formula, space group, case, measured, method, volume [Å³/atom]
monoclinic CaPb2SnTe4, "P2/m, no. 10", +2.4% uniaxial strain along [001], -, DFT-r2SCAN, 34.1
triclinic AuInTeSe, "P1, no. 1", -, -, r2SCAN-L, 30.2
orthorhombic ordered Ga0.6Al0.4As0.2Sb0.8, "Imm2, no. 44", +0.75% uniaxial strain along [010], -, PET-OMat-S (machine-learned potential), 28.9
orthorhombic Ge2N2O, "Cmc21, no. 36", +1% uniaxial strain along [010], unstrained Ge2N2O (Cmc21): volume = 13.68 Å³/atom (diffraction), DFT-PBEsol, 14.0
cubic Nb3WO8, "Pm-3m, no. 221", +2.4% uniaxial strain along [111], -, SevenNet-l3i5 (machine-learned potential), 10.8
orthorhombic BeMg4Se3Te2, "Imm2, no. 44", -, -, DFT-r2SCAN, 27.0
tetragonal RhPt2Sn, "P4/mmm, no. 123", +1.2% uniaxial strain along [110], -, DFT-PBEsol, 15.7
tetragonal MgLi2SiTe4, "I-42m, no. 121", +2% uniaxial strain along [100], -, MACE-MPA-0 (machine-learned potential), 31.0
orthorhombic In2Al2N3As, "Cmm2, no. 35", -, -, MS2, 15.4
hexagonal NiGeN2, "P63/mmc, no. 194", -, -, PET-OMat-S (machine-learned potential), 10.5
InAsS, P21/m, -, -, DFT-PBEsol, 21.3
orthorhombic ordered In0.4Al0.6As, "Imm2, no. 44", -, -, PET-MAD-S 1.6 (machine-learned potential), 24.9
tetragonal CdZrZn2, "P4/mmm, no. 123", -, -, DFT-PBEsol, 17.4
rhombohedral ordered Mg0.5Zn0.5S0.5Se0.5, "R3m, no. 160", -0.8% biaxial strain in the (10-10) plane, -, DFT-r2SCAN, 22.5
orthorhombic PbSi4C, "Imm2, no. 44", -3.6% uniaxial strain along [010], -, DFT-PBEsol, 18.7
trigonal KNaSbH, "P3m1, no. 156", -, -, DFT-r2SCAN, 29.3
HgP2, Pna21, -, -, PET-OMat-S (machine-learned potential), 23.9
NiCoO2, R-3m, +2.4% biaxial strain in the (0001) plane, -, optB88-vdW, 10.0
trigonal ordered AlP0.5As0.5, "P3m1, no. 156", +1.2% biaxial strain in the (0001) plane, -, r2SCANh, 21.9
NaPd2H, Fd-3m, -, -, DFT-r2SCAN, 15.9
orthorhombic SrO2, "Cmcm, no. 63", -2% uniaxial strain along [100], unstrained SrO2 (I4/mmm): volume = 13.76 Å³/atom (diffraction), DFT-PBEsol, 17.0
tetragonal NiAgIn4, "P4/mmm, no. 123", -, -, BEEF-vdW, 23.6
Al2AsSb, P-4m2, -, -, DFT-PBEsol, 25.9
tetragonal Bi2OS2, "P4/nmm, no. 129", -, -, vdW-DF-C09, 21.9